{"compound": "Ba4W2SO7", "space_group": "C2/m", "method": "DFT (r2SCAN)", "cell volume per atom [Å3/atom]": 16.8}
{"compound": "CoNi₃Ag₄", "space_group": "R3m", "method": "DFT (PBEsol)", "cell volume per atom [Å3/atom]": 13.6}
{"compound": "SnSe2", "space_group": "R-3m", "method": "r2SCAN+rVV10", "cell volume per atom [Å3/atom]": 26.8, "experiment": "SnSe2 (P-3m1): volume 25.74 Å³/atom (diffraction)"}
{"compound": "SnPb₃O₆", "space_group": "R3", "method": "r2SCAN+rVV10", "cell volume per atom [Å3/atom]": 16.6}
{"compound": "Y₁₂AlSn₃", "space_group": "P4/mmm", "method": "SevenNet-0 (machine-learned potential)", "cell volume per atom [Å3/atom]": 28.4}
{"compound": "UCo₃", "space_group": "R3̄m", "system": "+4.5% biaxial strain parallel to (0001)", "method": "DFT (r2SCAN)", "cell volume per atom [Å3/atom]": 13.6}
{"compound": "In₅N₄As", "space_group": "R3m", "method": "DFT (PBEsol)", "cell volume per atom [Å3/atom]": 17.6}
{"compound": "In₄BP₂As₃", "space_group": "R3m", "method": "PET-OMAD-S (machine-learned potential)", "cell volume per atom [Å3/atom]": 24.2}
{"compound": "AgBaCoH6", "space_group": "F-43m", "method": "r2SCAN-L", "cell volume per atom [Å3/atom]": 11.1}
{"compound": "UNi2Ge2", "space_group": "I4/mmm", "method": "DFT (r2SCAN)", "remark": "not the ground state; doubtful", "cell volume per atom [Å3/atom]": 16.2, "experiment": "volume 15.96 Å³/atom (diffraction)"}
{"compound": "C12H12Br2Cl2AuN2", "space_group": "P-1", "method": "r2SCAN+rVV10", "cell volume per atom [Å3/atom]": 12.2}
{"compound": "NaLiBeGeSe4", "space_group": "I-4", "system": "-1% uniaxial strain along [001]", "method": "DFT (PBEsol)", "cell volume per atom [Å3/atom]": 22.6}
{"compound": "YAg₄Ga", "space_group": "Cmmm", "method": "rMS-RPBEl", "cell volume per atom [Å3/atom]": 19.6}
{"compound": "Pd₃CuSn₂Sb₆", "space_group": "R3̄", "method": "BEEF-vdW", "cell volume per atom [Å3/atom]": 24.3}
{"compound": "Ag2UF6", "space_group": "P-62m", "method": "DFT (r2SCAN)", "cell volume per atom [Å3/atom]": 13.8}
{"compound": "SrZn₅Bi₄", "space_group": "P3̄m1", "method": "DFT (PBEsol)", "cell volume per atom [Å3/atom]": 26.1}
{"compound": "Li₃MgO", "space_group": "Pm3̄m", "method": "r2SCAN+rVV10", "cell volume per atom [Å3/atom]": 13.7}
{"compound": "Ga₂AlB₂As₅", "space_group": "R3m", "system": "R3m-ordered, unlike-pair fraction 40%", "method": "DFT (PBEsol)", "cell volume per atom [Å3/atom]": 19.0}
{"compound": "Mg3La3NiPd2", "space_group": "P-62m", "system": "+1% biaxial strain in the (10-10) plane", "method": "DFT (PBEsol)", "cell volume per atom [Å3/atom]": 22.8}
{"compound": "Sn₃SeTe₂", "space_group": "P3̄m1", "system": "[0001] axis strained uniaxially by -1%", "method": "WC", "cell volume per atom [Å3/atom]": 29.2}
{"compound": "Ca₂Pt₂Zn", "space_group": "Immm", "method": "rev-vdW-DF2", "cell volume per atom [Å3/atom]": 21.1}
{"compound": "C26H8Br2F14N2O4", "space_group": "P-1", "system": "at 2 GPa", "method": "r2SCAN+rVV10", "cell volume per atom [Å3/atom]": 10.0, "experiment": "C26H8Br2F14N2O4 (P-1) at ambient pressure: volume 11.57 Å³/atom (100 K, diffraction)"}
{"compound": "KYFeCl₆", "space_group": "P312", "method": "DFT (PBEsol)", "cell volume per atom [Å3/atom]": 28.5}
{"compound": "indium monoselenide", "space_group": "Pnnm", "method": "DFT (r2SCAN)", "remark": "doubtful: it relaxed to a cell whose proportions differ from the given one's by over 8%", "cell volume per atom [Å3/atom]": 27.7}
{"compound": "Lu₃InO₆", "space_group": "R3̄", "method": "SevenNet-0 (machine-learned potential)", "cell volume per atom [Å3/atom]": 13.9}
{"compound": "Mg₂NaAlSe₄", "space_group": "I4̄2m", "method": "DFT (r2SCAN)", "cell volume per atom [Å3/atom]": 26.4}
{"compound": "Mo2Co", "space_group": "I4/mcm", "method": "HSE12+SOC", "cell volume per atom [Å3/atom]": 13.6}
{"compound": "Ru3NiAl4", "space_group": "Cmmm", "system": "-0.8% uniaxial strain along [001]", "method": "DFT (r2SCAN)", "cell volume per atom [Å3/atom]": 12.9}
{"compound": "LiLuO₂", "space_group": "I4₁/amd", "method": "PET-OMat-S (machine-learned potential)", "cell volume per atom [Å3/atom]": 11.9}
{"compound": "ZnPb₄Te₂Se₃", "space_group": "Cm", "method": "DFT (PBEsol)", "cell volume per atom [Å3/atom]": 29.1}
{"compound": "ScCoZn", "space_group": "Imma", "system": "+2% biaxial strain parallel to (100)", "method": "DFT (r2SCAN)", "cell volume per atom [Å3/atom]": 14.9}
{"compound": "IrTi₄Al₅", "space_group": "P4/mmm", "method": "DFT (r2SCAN)", "cell volume per atom [Å3/atom]": 15.7}